First-principles data

HSE03 run on I-Cu2WS4 (I-42m), sheet, 2 layers finished: EA = 4.03 eV
MACE-MPA-0 (machine-learned potential) run on ordered ZnTe₀.₅Se₀.₅ (P-4m2) finished: V/N = 26.7 Å³ per atom
DFT-PBE run on elemental silver (Fm-3m) finished: V/N = 17.8 Å³ per atom [observed: volume = 16.87 Å³/atom (diffraction)]
DFT (LDA) run on HfZrSe3Te (P3m1), neutral Hf vacancy, 24-atom cell, from the pure elements (remark: doubtful: it includes the strain energy of another functional's geometry) finished: formation energy = 4.78 eV